Simulation summary

We ran PBEsol on Zr$_{2}$CuN (R3m) and found that its bulk modulus is 151 GPa. We ran r2SCAN on BeCsCl$_{3}$ (C2/m) and found that its ε(0) is 5.1. We ran PBEsol on Ga$_{2}$CaSe$_{2}$Te$_{2}$ (Cccm) and found that its Voigt–Reuss–Hill shear modulus is 15.96 GPa, its polycrystalline Young's modulus (Hill) is 41.32 GPa, its ν (Hill average) is 0.294, its polycrystalline longitudinal sound velocity is 3.275 km/s and its polycrystalline transverse sound velocity is 1.768 km/s. We ran PBEsol on Heusler GaMnCo$_{2}$ (Fm$\bar{3}$m) (biaxial ε$_{∥}$ = +2%, (111) plane) and found that its lowest zone-centre optic mode frequency (negative when imaginary) is 212.0 cm^-1. We ran LDA on Zr$_{2}$Mg$_{3}$ (R$\bar{3}$m) and found that its density of electronic states g(E) within roughly 0.2 eV on either side of the Fermi level is 0.844 states/eV per atom. When CuSn$_{2}$ZrN (P4/mmm) is calculated with r²SCAN+SOC (remark: doubtful), the density of electronic states g(E) within roughly 0.2 eV on either side of the Fermi level is 0.416 states/eV per atom. We ran PBEsol on MnNbTa (Imma) (lattice parameters set to TaVMn values) and found that its density of electronic states g(E) within roughly 0.2 eV on either side of the Fermi level is 1.128 states/eV per atom. When Ga$_{2}$IrRu (Fm$\bar{3}$m) is calculated with LDA, the ΔE$_{f}$ is -0.43 eV/atom. We ran r2SCAN on AlAgSc (Amm2) and found that its volume is 18.8 Å³ per atom. When black P (shear strain of +1.5% between the [100] and [001] directions) is calculated with LDA, the lowest zone-centre optic mode frequency (negative when imaginary) is 107.1 cm^-1. We ran TASK on Pb$_{2}$SSe (C2/m) (biaxial ε$_{∥}$ = -3%, (001) plane) and found that its computed minimum vertical band gap is 1.075 eV. As measured, unstrained PbS0.5Se0.5 (alloy, Fm-3m) has a band gap of 0.33 eV (300 K). When Ca$_{2}$RbCsP$_{2}$ (P4mm) is calculated with r2SCAN, the volume is 34.1 Å³ per atom. We ran LDA on ZrBe$_{5}$ (P6/mmm) and found that its volume is 9.9 Å³ per atom. When Al$_{6}$CuAg (Fm$\bar{3}$m) is calculated with HSE06 (remark: doubtful), the density of electronic states g(E) within roughly 0.2 eV on either side of the Fermi level is 0.333 states/eV per atom. When MgCs$_{2}$SiS$_{4}$ (I$\bar{4}$2m) is calculated with r²SCAN+D3(BJ)-ATM+SOC, the computed minimum vertical band gap is 4.032 eV. When In3BN2P2 (P3m1) is calculated with vdW-DF-cx, the computed bandgap is 0.00 eV. We ran HSE06 on Au$_{3}$Mo$_{2}$Mg (P4/mmm) and found that its density of electronic states g(E) within roughly 0.2 eV on either side of the Fermi level is 0.547 states/eV per atom. We ran PBEsol on CdCN$_{2}$ (R$\bar{3}$m) (shear strain of +3.6% between the [11$\bar{2}$0] and [1$\bar{1}$00] directions) and found that its computed minimum vertical band gap is 2.334 eV. We ran GW (G₀W₀@r²SCAN) on Sb2SSeTe (P21/m) and found that its computed minimum vertical band gap is 0.575 eV. When Li$_{3}$NaS$_{2}$ (P$\bar{4}$m2) is calculated with WC, the computed bandgap is 3.48 eV. We ran r²SCAN+D3(BJ) on Bi$_{2}$BaO$_{4}$ (C2/m) (under 1.5 GPa) (remark: without LO-TO splitting) and found that its highest-frequency Γ mode without LO–TO splitting is 665 cm^-1. When Ca$_{4}$SrO$_{5}$ (C2/m) (biaxial ε$_{∥}$ = +0.8%, (001) plane) is calculated with r2SCAN, the maximum first-shell Ca–neighbour separation r$_{max}$ is 2.472 angstrom and the strain along the (001) plane normal is -0.450 %. When GaLuO$_{3}$ (Imma) (lattice parameters set to LuAlO$_{3}$ values) is calculated with DD-PBE0, the computed bandgap is 6.65 eV. We ran PBEsol+DMFT on CoWTa$_{2}$ (Fm$\bar{3}$m) and found that its largest paramagnetic-state d-shell local moment at long times is 0.633 Bohr magnetons, its largest instantaneous d-shell moment m$_{inst}$ is 1.560 Bohr magnetons and its ratio of the quasiparticle effective mass to the band mass is 1.705. We ran LDA on Heusler AlRu$_{2}$Ti (Fm$\bar{3}$m) and found that its volume is 13.4 Å³ per atom. We ran HSE06 on ZnCd$_{3}$Se$_{4}$ (R3m) (remark: without LO-TO splitting) and found that its highest-frequency Γ mode without LO–TO splitting is 222 cm^-1. We ran BEEF-vdW on W4Rh (I4/mmm) and found that its density of electronic states g(E) within roughly 0.2 eV on either side of the Fermi level is 1.357 states/eV per atom. We ran PET-MAD-S 1.6+D3(BJ) (machine-learned potential) on rutile TiO2 (P42/mnm) (+3.6% shear strain between [110] and [001]) and found that its E(ε) − E(0) is 5.054 meV/atom and its shear stress component is 4.398 GPa. When Mg$_{2}$HgS$_{2}$Se (R3m) is calculated with LDA, the volume is 24.3 Å³ per atom. We ran r²SCAN+rVV10 on Be$_{4}$S$_{3}$O (P$\bar{4}$3m) and found that its volume is 12.2 Å³ per atom. When Sn$_{4}$Sr$_{2}$TeS$_{5}$ (C2) is calculated with SOGGA (remark: doubtful: it includes the strain energy of another functional's geometry), the ΔE$_{mix}$ vs. Immm SrSn$_{2}$Te$_{3}$ and Immm SrSn$_{2}$S$_{3}$ is 40.76 meV/atom. We ran MACE-MPA-0 (machine-learned potential) on K$_{2}$CN$_{2}$ (C2/m) and found that its ΔE$_{f}$ is -0.56 eV/atom.